{"formula": "InB3N4", "sg": "P-43m", "xc": "PBE+D3(BJ)", "volume per atom [A^3/atom]": 8.0}
{"formula": "rocksalt zirconium carbide", "case": "+1.5% uniaxial strain along [110]", "xc": "r2SCAN", "volume per atom [A^3/atom]": 13.2, "experimental value": "unstrained ZrC (Fm-3m): volume 12.98 Å³/atom (298 K, diffraction)"}
{"formula": "rocksalt hafnium nitride", "sg": "Fm-3m", "case": "+1.2% biaxial strain in the (110) plane", "xc": "PET-MAD-S 1.6 (machine-learned potential)", "volume per atom [A^3/atom]": 11.8, "experimental value": "unstrained HfN (Fm-3m): volume 11.53 Å³/atom (diffraction)"}
{"formula": "IrScSi3", "sg": "I4mm", "xc": "AM05", "volume per atom [A^3/atom]": 16.0}
{"formula": "rutile tungsten dioxide", "xc": "PBEsol", "volume per atom [A^3/atom]": 11.0, "experimental value": "WO2 (P21/c): volume 11.09 Å³/atom (diffraction)"}
{"formula": "ZnCdTe2", "sg": "P-4m2", "xc": "r2SCAN", "volume per atom [A^3/atom]": 31.6}
{"formula": "cubic cesium silver antimony bromide", "xc": "PBE", "volume per atom [A^3/atom]": 37.1}
{"formula": "cubic strontium fluoride", "xc": "vdW-DF-cx", "volume per atom [A^3/atom]": 16.0, "experimental value": "volume 15.54 Å³/atom (diffraction)"}
{"formula": "wurtzite ZnTe", "sg": "P63mc", "xc": "PBEsol", "volume per atom [A^3/atom]": 28.0, "experimental value": "volume 27.59 Å³/atom (diffraction)"}
{"formula": "rutile-type iridium oxide", "case": "-2.4% biaxial strain in the (001) plane", "xc": "SevenNet-0 (machine-learned potential)", "volume per atom [A^3/atom]": 10.7, "experimental value": "unstrained IrO2 (P42/mnm): volume 10.68 Å³/atom (diffraction)"}
{"formula": "AlLi2Ti", "sg": "Fm-3m", "xc": "MACE-MPA-0 (machine-learned potential)", "volume per atom [A^3/atom]": 14.6}
{"formula": "Al3GaN4", "sg": "P-4m2", "xc": "LDA", "volume per atom [A^3/atom]": 10.6}
{"formula": "galena (PbS)", "sg": "Fm-3m", "xc": "PET-OMAD-S (machine-learned potential)", "volume per atom [A^3/atom]": 25.7, "experimental value": "volume 25.91 Å³/atom (150 K, diffraction)"}
{"formula": "molybdenum phosphide", "sg": "P-6m2", "case": "+1.5% uniaxial strain along [1-100]", "xc": "r2SCAN", "volume per atom [A^3/atom]": 14.5, "experimental value": "unstrained MoP (P-6m2): volume 14.35 Å³/atom (diffraction)"}
{"formula": "Rb2IF", "sg": "P4/mmm", "xc": "PET-OMAD-S (machine-learned potential)", "volume per atom [A^3/atom]": 39.3}
{"formula": "beryllium", "sg": "P6_3/mmc", "xc": "PET-OMAD-S (machine-learned potential)", "volume per atom [A^3/atom]": 7.8, "experimental value": "volume 8.11 Å³/atom (diffraction)"}
{"formula": "NaNCSe", "sg": "R3m", "xc": "r2SCAN", "volume per atom [A^3/atom]": 21.5}
{"formula": "AlRu2Nb3", "sg": "P4/mmm", "xc": "LDA", "volume per atom [A^3/atom]": 15.6}
{"formula": "AuCu3-type In3Sc", "sg": "Pm-3m", "xc": "PBE", "volume per atom [A^3/atom]": 23.1, "experimental value": "volume 22.18 Å³/atom (diffraction)"}
{"formula": "SnCaN2", "sg": "R-3m", "xc": "PBEsol", "volume per atom [A^3/atom]": 18.7}
{"formula": "tantalum phosphide", "sg": "P-6m2", "xc": "PET-OMAD-S (machine-learned potential)", "volume per atom [A^3/atom]": 15.5}
{"formula": "MoWN2", "sg": "P-6m2", "xc": "PET-OMat-S (machine-learned potential)", "volume per atom [A^3/atom]": 10.3}
{"formula": "AlCu2Nb", "sg": "Fm-3m", "xc": "PET-OMAD-S (machine-learned potential)", "volume per atom [A^3/atom]": 13.8}
{"formula": "copper(I) oxide", "sg": "Pn-3m", "case": "-0.5% biaxial strain in the (001) plane", "xc": "SCAN", "volume per atom [A^3/atom]": 12.7, "experimental value": "unstrained Cu2O (Pn-3m): volume 12.97 Å³/atom (diffraction)"}
{"formula": "tantalum", "sg": "Im-3m", "xc": "optB88-vdW", "volume per atom [A^3/atom]": 18.1, "experimental value": "volume 18.06 Å³/atom (diffraction)"}
{"formula": "scandium fluoride", "sg": "Pm-3m", "xc": "PBEsol", "volume per atom [A^3/atom]": 16.3, "experimental value": "volume 16.15 Å³/atom (300 K, diffraction)"}
{"formula": "zincblende indium phosphide", "xc": "PBE+D3", "volume per atom [A^3/atom]": 26.2, "experimental value": "volume 25.03 Å³/atom (diffraction)"}
{"formula": "hcp zinc", "sg": "P6_3/mmc", "case": "+2.4% uniaxial strain along [11-20]", "xc": "r2SCAN", "remark": "doubtful: the k-mesh, or the interpolation on it, may be too coarse", "volume per atom [A^3/atom]": 14.4, "experimental value": "unstrained Zn (P63/mmc): volume 15.21 Å³/atom (diffraction)"}
{"formula": "zincblende zinc sulphide", "sg": "F-43m", "case": "+3% biaxial strain in the (001) plane", "xc": "PET-OMat-S (machine-learned potential)", "volume per atom [A^3/atom]": 20.7, "experimental value": "unstrained ZnS (F-43m): volume 19.09 Å³/atom (diffraction)"}
{"formula": "HfSiC2", "sg": "P3m1", "case": "at 6 GPa", "xc": "PET-OMAD-S (machine-learned potential)", "volume per atom [A^3/atom]": 12.6}
{"formula": "SrSnP", "sg": "P4/nmm", "xc": "PBEsol", "volume per atom [A^3/atom]": 27.7}
{"formula": "TiSiC2", "sg": "P3m1", "case": "-1% uniaxial strain along [1-100]", "xc": "r2SCAN", "volume per atom [A^3/atom]": 11.6}